With r²SCAN, we obtain for TmFe2O4 in R-3m, No. 166 (remark: 4f moments left out; the magnetic order is undecided) a maximum local moment m_max of 3.55 Bohr magnetons, a magnetization of 0.00 T and an absolute spin polarisation at the Fermi level of 0.0 %. With r²SCAN+D4, we obtain for NbTe2 (niobium ditelluride) in P-3m1, No. 164 a maximum local moment m_max of 0.65 Bohr magnetons, a magnetization of 0.00 T, an absolute spin polarisation at the Fermi level of 0.0 % and an energetic preference for ferromagnetism over the lowest-lying alternative ordering of 0.0 meV per magnetic atom. With r²SCAN, we obtain for K2AgCuF6 in P4/mbm (remark: the magnetic order is undecided) a maximum local moment m_max of 0.90 Bohr magnetons, a magnetization of 0.00 T, an absolute spin polarisation at the Fermi level of 0.0 % and an energetic preference for ferromagnetism over the lowest-lying alternative ordering of -2 meV per magnetic atom. With r²SCAN+U, we obtain for MnAsO4 (manganese(III) arsenate) in P-1, No. 2 a maximum local moment m_max of 3.27 Bohr magnetons, a magnetization of 0.00 T and an energetic preference for ferromagnetism over the lowest-lying alternative ordering of -8 meV per magnetic atom. With r²SCAN, we obtain for Sr2MnGaO5 in Cmc21, No. 36 a maximum local moment m_max of 3.09 Bohr magnetons, a magnetization of 0.40 T and an energetic preference for ferromagnetism over the lowest-lying alternative ordering of 3 meV per magnetic atom. Experimentally, Sr2MnGaO5 (Ima2) has an ordered moment of 3.16 μB (for Mn, neutron powder diffraction). Calculations on Fe3TiO6 in P1, No. 1 with r²SCAN+U yield a maximum local moment m_max of 3.87 Bohr magnetons, a magnetization of 0.00 T and an energetic preference for ferromagnetism over the lowest-lying alternative ordering of -70.7 meV per magnetic atom. With r²SCAN, we obtain for Ba2CuTeO6 in C2/m a maximum local moment m_max of 0.64 Bohr magnetons, a magnetization of 0.00 T and an energetic preference for ferromagnetism over the lowest-lying alternative ordering of -10 meV per magnetic atom. Calculations on Rb3Mn4F12 in Pmmm, No. 47 with r²SCAN (remark: the magnetic order is undecided) yield a maximum local moment m_max of 4.13 Bohr magnetons, a magnetization of 0.78 T, an absolute spin polarisation at the Fermi level of 100 % and an energetic preference for ferromagnetism over the lowest-lying alternative ordering of 5 meV per magnetic atom. Calculations on CdZnV4O8 in I-4, No. 82 with r²SCAN+U yield a maximum local moment m_max of 1.53 Bohr magnetons, a magnetization of 0.00 T and an energetic preference for ferromagnetism over the lowest-lying alternative ordering of -13 meV per magnetic atom. With r²SCAN+U+rVV10, we obtain for K5Fe3Cl12 in Fmm2, No. 42 a maximum local moment m_max of 3.99 Bohr magnetons, a magnetization of 0.00 T and an energetic preference for ferromagnetism over the lowest-lying alternative ordering of -90 meV per magnetic atom. With r²SCAN+U, we obtain for CoVO3 in P-1 a maximum local moment m_max of 2.53 Bohr magnetons. With r²SCAN+U, we obtain for KYCo2O5 in P4/mmm, No. 123 a maximum local moment m_max of 2.71 Bohr magnetons, a magnetization of 0.00 T and an energetic preference for ferromagnetism over the lowest-lying alternative ordering of -365 meV per magnetic atom. Calculations on Ni3O4 in Cmmm with r²SCAN+U yield a maximum local moment m_max of 1.66 Bohr magnetons, a magnetization of 0.00 T and an energetic preference for ferromagnetism over the lowest-lying alternative ordering of -105.4 meV per magnetic atom. Calculations on Na2Ni3O6 in Cm, No. 8 with r²SCAN+U yield a maximum local moment m_max of 0.99 Bohr magnetons, a magnetization of 0.00 T and an energetic preference for ferromagnetism over the lowest-lying alternative ordering of -8 meV per magnetic atom. With r²SCAN+rVV10, we obtain for Ag2UCl6 in P-3, No. 147 (remark: the magnetic order is undecided) a maximum local moment m_max of 1.92 Bohr magnetons, a magnetization of 0.12 T and an energetic preference for ferromagnetism over the lowest-lying alternative ordering of 0.0 meV per magnetic atom. With r²SCAN, we obtain for CrBeB in Cmcm a maximum local moment m_max of 0.89 Bohr magnetons, a magnetization of 0.46 T, an absolute spin polarisation at the Fermi level of 85 % and an energetic preference for ferromagnetism over the lowest-lying alternative ordering of 12 meV per magnetic atom.